| formula | symmetry | case | observed | method | remark | volume per atom [Å^3/atom] |
|---|---|---|---|---|---|---|
| RuPdF6 | R-3, no. 148 | - | - | r2SCAN | - | 13 |
| PtFe2Mn | R-3m, no. 166 | - | - | PBEsol | not the ground state | 13 |
| AlSiS3 | C2/m, no. 12 | - | - | r2SCAN+D3(BJ) | - | 20 |
| Sn2CdMgP4 | I-4, no. 82 | - | - | PBEsol | - | 25 |
| epsilon-Ti2N | P42/mnm | +1.5% uniaxial strain along [110] | unstrained Ti2N (P42/mnm): volume 12.37 Å³/atom (diffraction) | PET-OMat-S (machine-learned potential) | - | 13 |
| Zn2Mg2BeTe5 | R3m, no. 160 | - | - | PBEsol | - | 29 |
| InCu2Rh | Cmmm, no. 65 | - | - | HSE06 | - | 14 |
| Zr2N | I41/amd | - | - | HSEsol | - | 16 |
| SnCu2SiO6 | Pmm2, no. 25 | - | - | PBEsol | not the ground state; doubtful: it relaxed to a cell whose proportions differ from the given one's by over 8% | 12 |
| AgCNS | Pnnm, no. 58 | (001) plane strained biaxially by -0.75% | unstrained AgCNS (Pnnm): volume 20.16 Å³/atom (diffraction) | LDA | - | 18 |
| BeMnGeSiAs4 | I-4, no. 82 | - | - | r2SCAN | - | 21 |
| CuPd2Fe | Fmmm, no. 69 | - | - | HSE06 | - | 14 |
| Fe2LaC2 | I4/mmm, no. 139 | (001) plane strained biaxially by +1.5% | - | MS1 | - | 12 |
| InScY2N4 | Pmmm, no. 47 | at a pressure of 5 GPa | - | MACE-MPA-0 (machine-learned potential) | - | 13 |
| PtNiSi | P3m1 | +3.6% uniaxial strain along [1-100] | - | r2SCAN+SOC | - | 14 |
| YHfIr2Al | I-4m2 | - | - | HSE06 | - | 20 |